{"compound": "alpha-cristobalite germanium oxide", "space_group": "P41212", "system": "-1% biaxial strain parallel to (100)", "method": "GGA-PBEsol", "atomic volume [Å3/atom]": 14.6, "lab value": "unstrained GeO2 (P42/mnm): volume 9.20 Å³/atom (diffraction)"}
{"compound": "Al4 P3 Sc1 Se3", "space_group": "Pmm2", "method": "GW (G0W0 from HSE06)", "calculated minimum direct band gap [eV]": 1.805}
{"compound": "Br4 Na1 Tl3", "space_group": "Cmmm", "system": "+3% strain along [010], no Poisson relaxation", "method": "r²SCAN", "remark": "without LO-TO splitting", "highest Γ-point phonon frequency [cm⁻¹]": 114}
{"compound": "ordered Nb0.5Ta0.5Mo2", "space_group": "Cmm2", "method": "PET-OMAD-S (machine-learned potential)", "remark": "without LO-TO splitting", "highest Γ-point phonon frequency [cm⁻¹]": 248}
{"compound": "ZrAgGa2", "space_group": "P4/mmm", "method": "r²SCAN", "E_form [eV per atom]": -0.41}
{"compound": "Ir2 Zn1 Zr1", "space_group": "Fm-3m", "method": "r²SCAN", "DOS within ~0.2 eV of E_F [states/eV per atom]": 0.103, "directionally averaged bare plasma frequency [eV]": 2.089, "orientationally averaged ρλ figure of merit [10⁻¹⁶ Ω m²]": 74.91}
{"compound": "La1 Se1 Si1 Y1", "space_group": "R3m", "method": "r²SCAN", "remark": "doubtful", "basal-plane ρ_e-ph at room temperature [uOhm cm]": 56.04, "c-axis ρ_e-ph at room temperature [uOhm cm]": 71.95, "electron-phonon coupling constant λ": 0.129, "electron MFP at room temperature [nm]": 15.00}
{"compound": "ordered Sr1.5Ca0.5SnO4", "space_group": "Pm", "method": "r²SCAN+D3(BJ)-ATM", "atomic volume [Å3/atom]": 14.3}
{"compound": "Ca1 Sr2 Zn3", "space_group": "P4/mmm", "method": "SevenNet-0 (machine-learned potential)", "atomic volume [Å3/atom]": 28.5}
{"compound": "Au2 Ba1 Cd1 Ga1", "space_group": "I-4m2", "method": "PET-OMat-S (machine-learned potential)", "lowest Γ-point phonon frequency excluding acoustic modes (imaginary reported as negative) [cm⁻¹]": 38.70}
{"compound": "Au2 S3 Sn1 Te1 Zn1", "space_group": "Cm", "method": "GGA-PBEsol", "E_form [eV per atom]": -0.20}
{"compound": "Al5AsSb4", "space_group": "R3m", "method": "GGA-PBEsol", "lowest Γ-point phonon frequency excluding acoustic modes (imaginary reported as negative) [cm⁻¹]": 37.27, "directionally averaged lattice thermal conductivity κ_L at room temperature [W/(m K)]": 25.97, "κ_L (⊥ c, 300 K) [W/(m K)]": 28.40, "lattice thermal conductivity (κ_xx + κ_yy + κ_zz)/3 at room temperature with one isotope per element [W/(m K)]": 26.37}